Computed values

tetragonal Mg2Na2AsSb (P4mm) was studied in PBEsol+D3, where its atomic volume equals 24.1 Å³ per atom.
monoclinic Lu3LaN2Se2F2 (Cm) (-1% (010) biaxial strain) was studied in r²SCAN, where its atomic volume equals 18.6 Å³ per atom.
Within r2SCAN+D3(BJ), rhombohedral Cu2TeBr6 (R-3) is found to have an atomic volume of 28.0 Å³ per atom.
Within BEEF-vdW, rhombohedral Al5P3Sb2 (R3m) is found to have an atomic volume of 24.4 Å³ per atom.
orthorhombic TaLu3O7 (C222_1) was studied in SevenNet-l3i5 (machine-learned potential), where its atomic volume equals 12.9 Å³ per atom.
Within GGA-PBEsol, B-V2O5 (C2/c) is found to have an atomic volume of 10.1 Å³ per atom. In experiments on V2O5 (Pmmn), the volume is 12.91 Å³/atom (diffraction).
Bi3SbS3Te3 (Pm) (-2.4% uniaxial strain along [010]) was studied in r2SCAN+D3(BJ), where its atomic volume equals 29.8 Å³ per atom.
Within r²SCAN, tetragonal Sc2Ba3S6 (I4/mmm) is found to have an atomic volume of 27.8 Å³ per atom.
Within r²SCAN, orthorhombic MoHfB2 (Amm2) is found to have an atomic volume of 11.4 Å³ per atom.
rhombohedral BiAs3S2Te4 (R3m) was studied in r2SCAN+D3(BJ)-ATM, where its atomic volume equals 26.7 Å³ per atom.
Within MACE-MPA-0+D3(BJ) (machine-learned potential), CsAgCl2 (P4/nmm) is found to have an atomic volume of 31.7 Å³ per atom. In the lab, CsAgCl2 (Cmcm) shows a volume of 29.84 Å³/atom (diffraction).
tetragonal AlGaZnS4 (I-4) was studied in r²SCAN, where its atomic volume equals 20.9 Å³ per atom.